First-principles data

Within HSE06, YPdNiIn [F-43m] (remark: doubtful: it includes the strain energy of another functional's geometry) is found to have a formation energy of -0.69 eV/atom.
Within SevenNet-0 (machine-learned potential), Y2MnFe3Ge4 (yttrium manganese iron germanide) [C222, no. 21] is found to have a formation energy of -0.51 eV/atom.
Ca2ScPd4Ge3 (calcium scandium palladium germanide) [P-4m2, no. 115] was studied in HSE06, where its formation energy equals -0.87 eV/atom.
Ta3Nb3W4Mo4 [Cmmm] was studied in PET-MAD-S 1.6 (machine-learned potential), where its formation energy equals -0.04 eV/atom.
Pd10Pt2AsP [I4/mmm, no. 139] was studied in PBEsol, where its formation energy equals -0.25 eV/atom.
Within LDA, magnesium silicide [Pnma, no. 62] (remark: doubtful: it includes the strain energy of another functional's geometry) is found to have a formation energy of -0.13 eV/atom. In experiments on Mg2Si (Fm-3m), the formation enthalpy is -67 kJ/mol, or -0.23 eV/atom.
Within PBEsol, the Cu-Au-Sn compound Cu2Au3Sn [P1, no. 1] is found to have a formation energy of -0.04 eV/atom.
NiCu3Sr4Ge2Si2 [Fmm2, no. 42] was studied in MACE-MPA-0 (machine-learned potential), where its formation energy equals -0.36 eV/atom.
KBiTe2 (potassium bismuth telluride) [R-3m, no. 166] was studied in HSE06, where its formation energy equals -0.69 eV/atom.
Hf3ZrNi4Ge4 (hafnium zirconium nickel germanide) [Pm, no. 6] was studied in r2SCAN, where its formation energy equals -0.79 eV/atom.
A sheet of Bi3InSb2Te9 [Cm] (1 layer) was studied in rVV10, where its formation energy equals -0.10 eV/atom.
Sn5BiSb4 [I4/mmm] was studied in r2SCAN, where its formation energy equals 0.05 eV/atom.